In4PAsSb2 [Cm], +3% equibiaxial strain in (001)
functional: MACE-MPA-0 (machine-learned potential)
cell volume per atom: 33 Å3/atom

InP
functional: optB88-vdW
cell volume per atom: 26 Å3/atom
observed: volume = 25.03 Å³/atom (diffraction)

Li2Ca [Fd-3m]
functional: PBEsol
cell volume per atom: 27 Å3/atom
observed: volume = 28.94 Å³/atom (diffraction)

CdZn3SeTe3 [P4/mmm]
functional: PW91
cell volume per atom: 24 Å3/atom

TiTa2Nb2N5 [C2/m]
functional: SevenNet-0 (machine-learned potential)
cell volume per atom: 11 Å3/atom

HfTiV2Si4 [Pm]
functional: PBEsol
cell volume per atom: 14 Å3/atom

LuBiTi2O6 [P4/mmm], at 2 GPa
functional: PET-OMat-S (machine-learned potential)
cell volume per atom: 12 Å3/atom

GaScN2 [C2/m]
functional: PBEsol
cell volume per atom: 10 Å3/atom

rock-salt CdTe [Fm-3m]
functional: PBEsol
cell volume per atom: 27 Å3/atom
observed: CdTe (F-43m): volume = 34.01 Å³/atom (diffraction)

HfTiSi4 [Amm2], +1% strain applied along the [001] axis
functional: SevenNet-0 (machine-learned potential)
cell volume per atom: 16 Å3/atom

Sn2GeC [I2_12_12_1], +3.6% equibiaxial strain in (001)
functional: PET-OMAD-S (machine-learned potential)
cell volume per atom: 21 Å3/atom

Ti4CN3 [Cmmm], +2% biaxial strain in the (001) plane
functional: PBEsol
cell volume per atom: 10 Å3/atom

Ti2Al3C4 [P6_3/mmc]
functional: PBEsol
cell volume per atom: 11 Å3/atom

BeCo [Pm-3m]
functional: PBEsol
cell volume per atom: 9 Å3/atom
observed: volume = 8.85 Å³/atom (diffraction)

ZrTaN2 [P-6m2], -2.25% strain applied along the [11-20] axis
functional: PET-MAD-S 1.6 (machine-learned potential)
cell volume per atom: 11 Å3/atom

W4Mn2B [Fd-3m]
functional: PBE
cell volume per atom: 13 Å3/atom

Li2PbPBi [P4mm]
functional: PET-MAD-S 1.6 (machine-learned potential)
cell volume per atom: 25 Å3/atom

WMoO6 [P4/nmm], +1.5% equibiaxial strain in (001)
functional: PBEsol
cell volume per atom: 14 Å3/atom

Li3PO4 [Pnma]
functional: LDA
cell volume per atom: 9 Å3/atom
observed: volume = 9.93 Å³/atom (diffraction)

CoPt2Fe [R-3m]
functional: PET-OMat-S (machine-learned potential)
cell volume per atom: 14 Å3/atom

PbSnO2 [Cmc2_1]
functional: LDA
cell volume per atom: 17 Å3/atom

Ag3Cd [P6_3/mmc], +1.5% strain applied along the [0001] axis
functional: PBE
cell volume per atom: 18 Å3/atom

LaSi2 [P4_132]
functional: PBE+D3(BJ)
cell volume per atom: 21 Å3/atom

Hf3Sn3N8 [R-3m], +1% equibiaxial strain in (11-20)
functional: PBE
cell volume per atom: 14 Å3/atom